Computed values

AlInN2 [P3m1, no. 156], at 5 GPa by GW (G0W0 from PBE) => calculated band gap 2.03 eV [experiment: Al0.5In0.5N (alloy, wurtzite, P63mc): optical gap = 2.56 eV (film, sputtered on sapphire, degenerate n-type 10^20-10^21 cm-3, Burstein-Moss shifted)]
Al2Ni [Immm, no. 71] by DFT-PBE => volume 13.5 Å³/atom
Cd2O6TiZr [P4/mmm, no. 123] by DFT-PBEsol (remark: doubtful) => density of states within about 0.2 eV of the Fermi level 0.047 states/eV per atom
BrCo2P [P-6m2, no. 187], -1% biaxial strain in the (0001) plane by DFT-PBEsol => volume 13.8 Å³/atom
YNbO4 [P-4m2] by DFT-PBE => calculated band gap 1.69 eV [experiment: YNbO4 (C2/c): optical gap = 4.3 eV (luminescence excitation spectrum)]
Al2GaInO6 [Cm, no. 8], +2.25% shear strain between [001] and [010] by DFT-PBEsol => energy relative to the unstrained cell 0.574 meV/atom, shear stress 0.753 GPa
LiAlS2 [P3m1], +1.5% biaxial strain in the (0001) plane by DFT-PBEsol => lowest optical phonon at the zone centre (negative if imaginary) 86.28 cm⁻¹
Sn5Ge3O8 [Imm2], +2.25% biaxial strain in the (001) plane, other dimensions held by r2SCAN+rVV10 => electron effective mass 0.28 m_e
1T-PtTe2 by DFT (LDA) => volume 23.5 Å³/atom [experiment: volume = 24.43 Å³/atom (diffraction)]
Ca2CdO4Zn [Pm, no. 6] by HSE06@PBE => calculated smallest direct gap 2.976 eV
BaO4W [Cmcm, no. 63] by HSE06@PBE => calculated band gap 3.79 eV
CaCdMo2O8 [I-4] by SevenNet-l3i5 (machine-learned potential) (remark: without LO-TO splitting) => highest zone-center phonon 830 cm-1
OsRu3B8 [Amm2] by DFT-r2SCAN => volume 9.0 Å³/atom
RbAuTe2 [P63/mmc] by DFT-PBEsol => density of states within about 0.2 eV of the Fermi level 1.018 states/eV per atom
AgGdPb [P63/mmc, no. 194] by DFT-PBE => volume 25.5 Å³/atom
wurtzite OZn, +4.5% shear strain between [11-20] and [0001] by DFT-PBEsol => calculated band gap 0.74 eV [experiment: unstrained OZn (wurtzite, P63mc): band gap = 3.2 eV]